{"compound": "monoclinic palladium diselenide", "system": "(100) slab", "method": "r2SCAN", "electron work function [eV]": 5.67, "experiment": "PdSe2 (puckered pentagonal layered, Pbca): work function = 4.88 eV (film, 20 layers, Kelvin probe force microscopy)"}
{"compound": "ZrSi2", "space_group": "P42/nmc", "system": "(116) surface", "method": "r2SCAN", "electron work function [eV]": 4.26, "experiment": "ZrSi2 (Cmcm): work function = 3.95 eV"}
{"compound": "PaSi3", "space_group": "Pm-3m, cubic", "system": "(211) slab", "method": "PBEsol", "electron work function [eV]": 3.60}
{"compound": "Y4C2Se", "space_group": "R-3m, rhombohedral", "system": "(0001) slab", "method": "r2SCAN+rVV10", "electron work function [eV]": 3.96}
{"compound": "Ga4GeN5", "space_group": "I-4, tetragonal", "system": "(120) slab", "method": "r2SCAN+rVV10", "electron work function [eV]": 4.46}
{"compound": "technetium (Tc)", "space_group": "P63/mmc, hexagonal", "system": "(10-12) slab", "method": "r2SCAN", "electron work function [eV]": 4.65}
{"compound": "Ta2W3Si10", "space_group": "C2/m, monoclinic", "system": "(31-1) slab", "method": "r2SCAN", "electron work function [eV]": 5.05}
{"compound": "Co5Ge2B", "space_group": "I4/mcm, tetragonal", "system": "(100) slab", "method": "r2SCAN", "electron work function [eV]": 4.82}
{"compound": "CaCoO3", "space_group": "Pnma, orthorhombic", "system": "(100) slab", "method": "r2SCAN", "electron work function [eV]": 5.94}
{"compound": "InNb2O6", "space_group": "P42/mnm", "system": "(110) surface", "method": "r2SCAN", "electron work function [eV]": 4.54}
{"compound": "Ni3Be2Si", "space_group": "P-3m1, trigonal", "system": "(10-10) slab, NSP calculation", "method": "r2SCAN", "electron work function [eV]": 4.60}
{"compound": "LiMgPt6", "space_group": "Fm-3m, cubic", "system": "(110) slab", "method": "r2SCAN", "electron work function [eV]": 4.73}
{"compound": "AlB2-type lutetium diboride", "system": "(11-22) slab", "method": "r2SCAN", "electron work function [eV]": 3.39}
{"compound": "MnCo3", "space_group": "P63/mmc, hexagonal", "system": "(0001) slab", "method": "r2SCAN", "electron work function [eV]": 4.48}
{"compound": "Zr2BS", "space_group": "R-3m, rhombohedral", "system": "(10-14) slab", "method": "r2SCAN", "electron work function [eV]": 3.57}
{"compound": "Ir3Ga3Ge4", "space_group": "Im-3m, cubic", "system": "(100) slab", "method": "r2SCAN", "electron work function [eV]": 4.44}
{"compound": "Ti3Si", "space_group": "P63/mmc, hexagonal", "system": "(10-10) slab", "method": "r2SCAN", "electron work function [eV]": 4.00}
{"compound": "Sc2Os3Al", "space_group": "P63/mmc, hexagonal", "system": "(0001) slab", "method": "r2SCAN", "electron work function [eV]": 3.54}
{"compound": "Ca3MgO", "space_group": "Pm-3m, cubic", "system": "(211) slab", "method": "r2SCAN", "electron work function [eV]": 2.80}
{"compound": "YCuGaSi", "space_group": "Cmcm, orthorhombic", "system": "(150) slab", "method": "r2SCAN", "electron work function [eV]": 4.15}
{"compound": "ScTi2Ru3", "space_group": "P4/mmm", "system": "(213) surface", "method": "r2SCAN", "electron work function [eV]": 3.71}
{"compound": "TaMo", "space_group": "P4/nmm, tetragonal", "system": "(103) slab", "method": "r2SCAN", "electron work function [eV]": 4.34}
{"compound": "LuNi2B2C", "space_group": "I4/mmm", "system": "(110) surface, no spin", "method": "r2SCAN", "electron work function [eV]": 3.86}
{"compound": "Hg9Al2Ge4F24", "space_group": "P-3, trigonal", "system": "(0001) slab", "method": "r2SCAN+rVV10", "electron work function [eV]": 3.34}
{"compound": "Ta5Nb2", "space_group": "P6/mmm, hexagonal", "system": "(10-12) slab", "method": "r2SCAN", "electron work function [eV]": 3.94}
{"compound": "Hf2Sb3", "space_group": "P4/nmm, tetragonal", "system": "(001) slab", "method": "r2SCAN+rVV10", "electron work function [eV]": 4.87}
{"compound": "Sc3GaN", "space_group": "Pm-3m, cubic", "system": "(110) slab", "method": "r2SCAN", "electron work function [eV]": 2.69}
{"compound": "TbReCo", "space_group": "Imma, orthorhombic", "system": "(011) slab", "method": "r2SCAN", "electron work function [eV]": 2.89}
{"compound": "FeNi2Pt", "space_group": "P4/mmm, tetragonal", "system": "(212) slab", "method": "r2SCAN", "electron work function [eV]": 4.67}
{"compound": "YGaAl", "space_group": "P63/mmc, hexagonal", "system": "(11-20) slab", "method": "r2SCAN", "electron work function [eV]": 4.27}
{"compound": "YAlSi", "space_group": "P-6m2", "system": "(11-20) surface", "method": "r2SCAN", "electron work function [eV]": 4.16}
{"compound": "Pd5GaAs", "space_group": "P4/mmm, tetragonal", "system": "(100) slab", "method": "r2SCAN", "electron work function [eV]": 4.57}